First-principles data

In experiments on unstrained Co0.25Pt0.75 (Pm-3m), the saturation moment per atom is 0.61 μB. With WC, we obtain for CoPt3 in Pm-3m (-0.5% uniaxial strain along [001]) a net magnetic moment μ of 0.68 Bohr magnetons per atom.
Calculations on CoAg2Al2 in R3m (spins alternating (11-20) planes) with DFT-r2SCAN yield a net magnetic moment μ of 0.00 Bohr magnetons per atom.